Computed values

[r2SCAN meta-GGA] omega-zirconium: modulus of elasticity in shear = 49.3 GPa, Young's modulus = 127 GPa, Poisson coefficient = 0.28, density = 6.55 g/cm3, bulk modulus under hydrostatic loading = 97.3 GPa, universal anisotropy index A^U = 0.31; vs experiment: shear modulus 45.1 GPa (ultrasonic interferometry at 6.9-10.9 GPa), Young's modulus 118.3 GPa (ultrasonic velocities), Poisson's ratio 0.311 (ultrasonic velocities), density 6.59 g/cm³ (ω), bulk modulus 104 GPa (ultrasonic interferometry at 6.9-10.9 GPa)
[r2SCAN meta-GGA] TiVGeC (space group P63mc): real part of the relative permittivity at 633 nm = 5.9, imaginary dielectric function ε2(633 nm) = 17
[r2SCAN meta-GGA] Ca2In3Sn (space group #25): average volume per atom = 26.9 Å3/atom
[r2SCAN meta-GGA] Y3Rh2PtZn3 (space group #189): modulus of elasticity in shear = 33.5 GPa, Young's modulus = 91.3 GPa, Poisson coefficient = 0.36, density = 8.39 g/cm3, bulk modulus under hydrostatic loading = 109 GPa, universal anisotropy index A^U = 0.57
[r2SCAN+U shifted to the HSE06 gap] SrCrF4 (space group #15): static refractive index n(0) = 1.49, electronic part of the relative permittivity (εel) = 2.22, 589 nm refractive index = 1.50, long-wavelength birefringence = 0.013, birefringence value (Δn) at λ = 589 nm = 0.012, reciprocal dispersive power = 75
[r2SCAN+rVV10] Nb2TeS3 (space group #6): electron effective mass m* (in-plane) = 2.0 m_0, electron DOS effective mass = 6.6 m_0, effective conduction band density of states (300 K) = 4.3e+20 per cm³, energy separation to the next conduction band of the same spin = 0.00 eV, effective mass of a hole (m*h) = 4.2 m_0, mh* (∥ layers) = 3.0 m_0
[r2SCAN+U] CaLaMnSnO6 (space group P1): stiffness matrix element C24 = 0.4 GPa, stiffness matrix element C25 = -3.9 GPa, stiffness matrix element C26 = -20.9 GPa, stiffness matrix element C34 = -8.6 GPa, stiffness matrix element C35 = 0.2 GPa, stiffness matrix element C36 = 1.5 GPa
[r2SCAN+U+rVV10] Ni(CH3O2N2)2·2H2O (space group #15): Ni 3d electron count per atom (filled states) = 8.2, centroid of the occupied Ni 3d PDOS (E_VBM = 0) = -2.23 eV, C 2p electron count per atom (filled states) = 1.5, centroid of the occupied C 2p PDOS (E_VBM = 0) = -6.10 eV, O 2p electron count per atom (filled states) = 4.9, centroid of the occupied O 2p PDOS (E_VBM = 0) = -3.78 eV
[r2SCAN meta-GGA] TaNb5W2 (space group #139): Ta 5d PDOS at EF (states/eV/Ta atom) = 1.01, Nb 4d PDOS at EF (states/eV/Nb atom) = 0.92, W 5d PDOS at EF (states/eV/W atom) = 0.87
[r2SCAN meta-GGA] CaNb4O8 (space group Cm): (ρλ)_max (worst transport axis) = 85.4 ×10⁻¹⁶ Ω m²
[r2SCAN meta-GGA] MnPt9Sn2 (space group #123): DOS(EF) = 0.61 per eV per atom
[r2SCAN meta-GGA] Y6Co2Rh (space group #12): smallest cobalt–cobalt separation d_min = 2.12 Å, NN Y–Co separation = 2.72 Å, NN Y–Rh separation = 2.82 Å